DFT results

monoclinic Sc2InP (C2/m) | DFT (PBEsol) | volume: 21 Å³/atom
monoclinic Cs2K2Cd4AsP3 (Cm) | DFT (r2SCAN) | volume: 31 Å³/atom
trigonal In2Al4AsSb5 (P3m1) | r2SCAN+SOC | volume: 30 Å³/atom
orthorhombic rubidium bisulfide (Cmcm), at 6 GPa | MS-PBEl | volume: 20 Å³/atom
PtPd2 (P-3m1), +1% biaxial strain in the (0001) plane | SevenNet-0 (machine-learned potential) | volume: 16 Å³/atom
Cu6Si2N (Fm-3m) | DFT (r2SCAN) | volume: 12 Å³/atom
orthorhombic Fr2Mn2BrCl5 (Amm2) | DFT (r2SCAN) (remark: not the ground state) | volume: 31 Å³/atom
hexagonal NaIrTe2 (P63/mmc), +0.75% biaxial strain in the (0001) plane | DFT (r2SCAN) | volume: 26 Å³/atom
monoclinic RbK2NaBr4 (P2/m), +1.5% biaxial strain in the (001) plane | rev-vdW-DF2 | volume: 36 Å³/atom
CdZnSe2 (P3m1) | DFT (r2SCAN) | volume: 26 Å³/atom
orthorhombic ordered CdS0.5Se0.5 (Pmm2) | DFT (r2SCAN) | volume: 27 Å³/atom
orthorhombic Ca3SiO (Imma), +1% biaxial strain in the (001) plane | DFT (r2SCAN) | volume: 21 Å³/atom; vs observed: unstrained Ca3SiO (Pnma): volume 20.98 Å³/atom (diffraction)
orthorhombic Ca2SnSe2S (Imm2), +1.5% biaxial strain in the (001) plane | MACE-MPA-0 (machine-learned potential) | volume: 27 Å³/atom
cubic MgTiIrGa (F-43m) | TM | volume: 15 Å³/atom
tetragonal ordered MgSe0.5Te0.5 (I-42d), at 6 GPa | PET-MAD-S 1.6 (machine-learned potential) | volume: 27 Å³/atom
monoclinic In3GaAs2NSb (Cm) | DFT (r2SCAN) | volume: 25 Å³/atom